We ran DFT (PBEsol) on CuAu-type CuInSe2 (at 1 gigapascals) (remark: without LO-TO splitting) and found that its highest phonon wavenumber at q = 0 (without LO–TO splitting) is 214 cm^-1. When CuInSe2 (I-42d) at ambient pressure is measured, the highest zone-centre phonon is 212 cm⁻¹ (unpolarised far-infrared reflectivity).

When Lu5Cr19C6 (Cmmm) is calculated with DFT (PBE), the magnetic moment per atom is 0.05 μB/atom.

When Fe6Co2PtNi3 (Pm) (+2.4% biaxial strain in the (001) plane, other dimensions held) is calculated with DFT (PBE) (remark: doubtful), the E_strain is 16.04 meV per atom.

We ran DFT (PBEsol) on rhombohedral Sb (R-3m) and found that its volume per atom is 29.9 Å^3/atom. Experiment gives Sb (R-3m) a volume of 29.99 Å³/atom (78 K, diffraction).

We ran rev-vdW-DF2 on Pb7GeO8 (Cm) and found that its theoretical energy band gap is 1.11 eV.

We ran DFT (PBE) on B2 TiRu (#221) (remark: without LO-TO splitting) and found that its highest phonon wavenumber at q = 0 (without LO–TO splitting) is 219 cm^-1.

When MnWO4 (Cmmm) (no spin) is calculated with DFT (PBEsol), the electronic density of states near the Fermi level (within about 0.4 eV) is 0.784 states/eV per atom and the E − EFM (FM-initialized reference) is 596.8 meV per Mn atom.

When W2SSe2Te (#156) (P3m1 ordering, 10% unlike pairs) is calculated with r²SCAN+D3(BJ), the volume per atom is 21.0 Å^3/atom.

When the magnesium zinc telluride MgZn2Te3 (#115) is calculated with DFT (PBEsol), the volume per atom is 29.7 Å^3/atom.

When In3GaAsSb3 (#25) is calculated with AM05, the heat of formation is -0.12 eV per atom.

We ran DFT (PBE) on Sn2Ge3SeTe4 (Cm) (remark: doubtful: it includes the strain energy of another functional's geometry) and found that its heat of formation is -0.17 eV per atom.

We ran rVV10 on the gallium aluminum oxide Ga3AlO6 (#8) (at 9 gigapascals) and found that its theoretical min. direct gap is 3.071 eV. When Al0.5Ga1.5O3 (alloy, monoclinic beta, C2/m) is measured, the band gap is 5.15 eV (film, XPS energy loss onset).

When PbSi4C5 (#160) (-0.5% [0001] uniaxial strain) is calculated with DFT (PBE), the E_strain is 0.410 meV per atom and the uniaxial normal stress (compression negative) is -2.131 GPa.

When the Pt-Ag compound PtAg (#221) is calculated with PET-OMat-S (machine-learned potential), the heat of formation is 0.16 eV per atom.

When the molybdenum tungsten chromium nitride MoWCr2N2 (#99) is calculated with DFT (PBEsol), the electronic density of states near the Fermi level (within about 0.2 eV) is 0.541 states/eV per atom.

When the V-Pt compound VPt2 (#71) (at the lattice parameters of VNi2) is calculated with DFT (PBEsol), the mean nearest-neighbour distance is 2.455 angstrom and the mean Pt-site bond distance (CN = 12) is 2.498 angstrom.

When the barium zirconium niobium oxide Ba2ZrNbO6 (#123) is calculated with DFT (PBEsol), the mass per unit volume is 6.506 g/cm3, the mean nearest-neighbour distance is 2.221 angstrom, the lattice constant a is 4.136 angstrom, the c-axis lattice parameter is 8.278 angstrom and the mean Nb-site bond distance (CN = 4) is 2.043 angstrom.

When ZrSi2O6 (#21) (-4.5% equibiaxial strain in (100)) is calculated with HSE06@PBE, the theoretical min. direct gap is 6.912 eV.

When the titanium niobium vanadium nitride TiNbVN3 (#156) (+0.8% equibiaxial strain in (11-20)) is calculated with DFT (PBE), the ε⊥ (normal to the (11-20) plane) is -0.411 %.

When the rhenium chromium oxide ReCr2O6 (#136) is calculated with PBE+U, the theoretical band gap on the k-point mesh, which may exceed the true gap (0 if below 0.1 eV) is 0.22 eV.

We ran rigid-ion Morse (force field) on the barium strontium titanium oxide Ba2SrTi3O9 (#99) (-2.4% equibiaxial strain in (001)) (remark: doubtful) and found that its volume per atom is 12.3 Å^3/atom.

When the zirconium tantalum germanide ZrTa3Ge4 (#25) (at the lattice parameters of ZrTa3Si4) is calculated with DFT (PBE), the mean nearest-neighbour distance is 2.655 angstrom and the mean Ge-site bond distance (CN = 10) is 2.819 angstrom.

When 2H-SiC is calculated with DFT (PBE), the static dielectric constant ε0 is 10.6. Measurements on SiC (6H, P63mc) find a static permittivity of 9.66 (300 K).

We ran DFT (PBE) on GeSi11 (Cm) (on the lattice of SnSi11) and found that its theoretical energy band gap is 0.64 eV.